pyrargyrite silver thioantimonite; r²SCAN+rVV10; enthalpy of formation -0.20 eV atom⁻¹; vs experiment: formation enthalpy = -141 kJ/mol (at 298 K, by electromotive force measurements)
rhombohedral ordered PbZr0.5Ti0.5O3 (space group No. 160); r²SCAN; enthalpy of formation -2.61 eV atom⁻¹